Cu4PdSr in P-6m2, hexagonal, (0001) in-plane biaxial strain of +1.5%, no out-of-plane cell relaxation
functional: N12
energy relative to the unstrained cell: 3.734 meV/atom
mean in-plane stress, positive in tension: 2.675 GPa

Sn2Mn3Se2 in R-3m, rhombohedral
functional: PBEsol+DMFT
largest lasting moment of a d shell in the paramagnet: 2.422 μB
largest instantaneous moment of a d shell: 2.903 μB

Ru2RhSc3Ge3 in Amm2, orthorhombic
functional: SevenNet-l3i5 (machine-learned potential)
volume: 17 Å³ per atom

Bi4Ti in Ibam, orthorhombic
functional: HSE06+D3(BJ)
calculated band gap: 0.0 eV

Co5USi3 in P4/mmm, tetragonal
functional: PET-OMat-S (machine-learned potential)
elastic constant C44: 112.4 GPa
Poisson's ratio (Hill average): 0.282
longitudinal speed of sound in a polycrystal: 5.534 km/s
transverse speed of sound in a polycrystal: 3.047 km/s
elastic Debye temperature: 431.8 K

CoCuRbTe2 in I-4m2, tetragonal
functional: WC
remark: doubtful: it includes the strain energy of another functional's geometry
formation energy: -0.2 eV per atom

MoTa3N2 in P3m1, trigonal, under biaxial strain of +3% in the (0001) plane
functional: hybrid DFT (HSE06)
density of states within about 0.2 eV of the Fermi level: 0.421 states/eV per atom
energy relative to the unstrained cell: 25.89 meV/atom
mean in-plane stress, positive in tension: 10.96 GPa

TiAl2BaO6 in R-3, rhombohedral, R-3 configuration, 67% heteroatomic pairs
functional: DFT (PBEsol)
volume: 13 Å³ per atom

ZnMg4Se5 in R3m, rhombohedral
functional: vdW-DF2
hole mass (harmonic mean over directions): 0.463 m_e

AuCs3Ge4 in Pmmn, orthorhombic
functional: DFT (PBEsol)
volume: 35 Å³ per atom
lab value: volume = 35.69 Å³/atom (diffraction)

CuIrTi6 in I4/mmm, tetragonal
functional: LAK
density of states within about 0.2 eV of the Fermi level: 0.869 states/eV per atom

Ag3Pt in I4/mmm, tetragonal, in the PtZn3 lattice
functional: BLYP
density of states within about 0.2 eV of the Fermi level: 0.283 states/eV per atom
mean Fermi velocity: 9.247 10⁵ m/s

Pd2ZrZn in P6_3/mmc, hexagonal, in the MgZrPd2 lattice
functional: hybrid DFT (HSE06)
density of states within about 0.2 eV of the Fermi level: 0.520 states/eV per atom
shear modulus (Hill average): 33.05 GPa
Young's modulus (Hill average): 90.60 GPa
elastic constant C11: 170.2 GPa
elastic constant C12: 87.58 GPa
elastic constant C13: 84.50 GPa

AlLu3O6 in Cmc2_1, orthorhombic, under biaxial strain of +3.6% in the (100) plane
functional: DFT (r2SCAN)
energy relative to the unstrained cell: 31.34 meV/atom
mean in-plane stress, positive in tension: 11.42 GPa

Ga2Ir4Sr4SiGe in I4mm, tetragonal
functional: optB88-vdW
remark: doubtful: it includes the strain energy of another functional's geometry
formation energy: -0.7 eV per atom

Ir3Al5Rh in Imm2, orthorhombic
functional: DFT (PBEsol)
density: 10.76 g/cm³
mean distance to the nearest neighbour: 2.552 Å
lattice constant a: 3.571 Å
lattice constant b: 8.437 Å
lattice constant c: 8.343 Å
mean distance from the Al site to its 12 nearest neighbours: 2.714 Å

Ti3STe5 in P3m1
functional: rev-vdW-DF2
density of states within about 0.2 eV of the Fermi level: 0.508 states/eV per atom

MgCd2Te3 in Imm2
functional: DFT (r2SCAN)
formation energy: -0.7 eV per atom

Mg6MnO8 in Fm-3m, +0.5% uniaxial strain along [001]
functional: hybrid DFT (HSE06)
magnetic moment: 0.2 μB per atom

Mo5W4Ta in P4/mmm, tetragonal
functional: BLYP
remark: doubtful: the k-mesh, or the interpolation on it, may be too coarse
density of states within about 0.2 eV of the Fermi level: 0.637 states/eV per atom

BiCsSSe in R3m, rhombohedral
functional: DFT (r2SCAN)
hole mass (harmonic mean over directions): 0.776 m_e

AsSe in P21/c, at 4 GPa
functional: r²SCAN+D3(BJ)
electron effective mass: 0.49 electron masses

TiNiO3 in R-3, rhombohedral, R-3 configuration, 62% heteroatomic pairs
functional: DFT (r2SCAN)
remark: not the ground state
largest spin moment on one atom: 1.636 μB
energy relative to the R-3 order with 25% unlike pairs: 70.07 meV/atom
lab value: TiNiO3 (ilmenite, R-3): ordered moment = 2.25 μB (for Ni)

Ni4TiHf2Ge4 in Immm, orthorhombic, uniaxial ε_[010] = +1.6%, ε⊥ = 0
functional: DFT (r2SCAN)
mean distance to the nearest neighbour: 2.466 Å
shortest distance from Ge to its first shell of neighbours: 2.357 Å
longest distance from Ge to its first shell of neighbours: 2.842 Å

Cu3Ti2 in I4/mmm, tetragonal, under biaxial strain of -1% in the (001) plane
functional: optB88-vdW
density of states within about 0.2 eV of the Fermi level: 0.845 states/eV per atom
spin polarisation near the Fermi level: -8.53 %
largest spin moment on one atom: 0.305 μB

L10 NiMn
functional: rSCAN
density of states within about 0.4 eV of the Fermi level: 0.643 states/eV per atom
largest spin moment on one atom: 3.717 μB

Al2NaKGe2 in P4mm, tetragonal
functional: PET-OMAD-S (machine-learned potential)
shear modulus (Hill average): 15.82 GPa
Young's modulus (Hill average): 38.81 GPa
elastic constant C11: 66.89 GPa
elastic constant C12: 20.33 GPa
elastic constant C13: 13.30 GPa
elastic constant C33: 21.35 GPa

PtHfS4 in P1, triclinic, under 6 GPa
functional: PET-MAD-S 1.6+D3(BJ) (machine-learned potential)
volume: 18 Å³ per atom

TaV3Cu2 in Pm
functional: DFT (r2SCAN)
density of states within about 0.4 eV of the Fermi level: 0.852 states/eV per atom

C2HgN2 in I-42d, tetragonal
functional: GLLB-SC
electron effective mass: 1.59 electron masses

Ca2Rh in Fm-3m
functional: optB88-vdW
volume: 27 Å³ per atom

C8H6Te2 in P21/c
functional: CHGNet 0.3.0+D3(BJ) (machine-learned potential)
volume: 13 Å³ per atom